First-principles data

ReHfSi [P$\bar{6}$2m] was studied in r2SCAN meta-GGA, where its volume per atom equals 16 Å³/atom.
InMg$_{4}$Ba$_{2}$Ge$_{3}$ [P$\bar{4}$m2] was studied in r2SCAN meta-GGA, where its volume per atom equals 26 Å³/atom.
Al$_{2}$Ga$_{3}$La$_{3}$ [Cmcm] was studied in r2SCAN meta-GGA, where its volume per atom equals 25 Å³/atom.
Within r2SCAN meta-GGA, Na$_{4}$GeO$_{3}$ [Cc] is found to have a volume per atom of 15 Å³/atom.
Within r2SCAN meta-GGA, ZnTi(SO4)3 [R3c, No. 161] is found to have a volume per atom of 14 Å³/atom.
Within r2SCAN meta-GGA, Zn$_{3}$Pt$_{4}$Zr$_{2}$ [C2/m] is found to have a volume per atom of 16 Å³/atom.
Within r2SCAN meta-GGA, GaInAu$_{2}$O$_{6}$ [C2/c] is found to have a volume per atom of 12 Å³/atom.
Sn$_{2}$InPd$_{2}$ [Pmmn] was studied in r2SCAN meta-GGA, where its volume per atom equals 21 Å³/atom.
Mn$_{5}$LaSr$_{4}$O$_{13}$ [P2/m] was studied in r2SCAN+U, where its volume per atom equals 13 Å³/atom.
IrTiLiSi [F$\bar{4}$3m] was studied in r2SCAN meta-GGA, where its volume per atom equals 13 Å³/atom.
Within r2SCAN meta-GGA, ZnCu$_{2}$Pt [P4/mmm] is found to have a volume per atom of 13 Å³/atom.
As measured, ZnKBP2O8 (C2/c) has a volume of 13.04 Å³/atom (diffraction). Within r2SCAN meta-GGA, ZnKBP$_{2}$O$_{8}$ [C2/c] is found to have a volume per atom of 13 Å³/atom.
Within r2SCAN+rVV10, BiYS [P4/nmm] is found to have a volume per atom of 29 Å³/atom.
CrAl$_{2}$InS$_{6}$ [C2/c] was studied in r2SCAN meta-GGA, where its volume per atom equals 20 Å³/atom.
Within r2SCAN meta-GGA, Fe$_{3}$CrTa$_{4}$ [P4/mmm] is found to have a volume per atom of 14 Å³/atom.
Within r2SCAN meta-GGA, ReAc$_{2}$O$_{6}$ [P2$_{1}$/c] is found to have a volume per atom of 16 Å³/atom.
Within r2SCAN meta-GGA, Sn$_{4}$Ga$_{3}$In$_{8}$ [P$\bar{4}$m2] is found to have a volume per atom of 26 Å³/atom.
PdCdAg$_{2}$F$_{6}$ [C2/m] was studied in r2SCAN meta-GGA, where its volume per atom equals 14 Å³/atom.
Within r2SCAN+rVV10, Ga$_{6}$CaSe$_{10}$ [C2] is found to have a volume per atom of 26 Å³/atom.
Cu$_{2}$YPrO$_{4}$ [P$\bar{3}$m1] was studied in r2SCAN meta-GGA, where its volume per atom equals 17 Å³/atom.
Within r2SCAN+rVV10, BaPb5Te6 [C2/m] is found to have a volume per atom of 36 Å³/atom.
In experiments on Cr2Fe3Si3O12 (Ia-3d), the volume is 9.93 Å³/atom (diffraction). Cr$_{2}$Fe$_{3}$Si$_{3}$O$_{12}$ [Cc] was studied in r2SCAN+U, where its volume per atom equals 10 Å³/atom.
LaSbO$_{2}$Se [Cmcm] was studied in r2SCAN meta-GGA, where its volume per atom equals 18 Å³/atom.
skutterudite NiAs$_{3}$ was studied in r2SCAN meta-GGA, where its volume per atom equals 18 Å³/atom.
PdFr$_{2}$Te$_{2}$ [Immm] was studied in r2SCAN+rVV10, where its volume per atom equals 39 Å³/atom.
Within r2SCAN+rVV10, Sr$_{3}$Tl$_{5}$Br$_{12}$ [P$\bar{6}$2m] is found to have a volume per atom of 34 Å³/atom.
Cu$_{2}$Pd$_{2}$Ni [C2/m] was studied in r2SCAN meta-GGA, where its volume per atom equals 13 Å³/atom.
Fr$_{2}$B$_{12}$H$_{12}$ [Fm$\bar{3}$] was studied in r2SCAN meta-GGA, where its volume per atom equals 14 Å³/atom.
Within r2SCAN meta-GGA, PaCa$_{2}$Li$_{3}$S$_{6}$ [C2/m] is found to have a volume per atom of 21 Å³/atom.
Within r2SCAN meta-GGA, Ag$_{5}$PtPd$_{6}$ [Immm] is found to have a volume per atom of 16 Å³/atom.
Within r2SCAN meta-GGA, Mg4Pd2Ga3 [C2/m] is found to have a volume per atom of 18 Å³/atom.
Within r2SCAN meta-GGA, Ti$_{5}$Sr$_{4}$BaO$_{15}$ [P4/mmm] is found to have a volume per atom of 12 Å³/atom.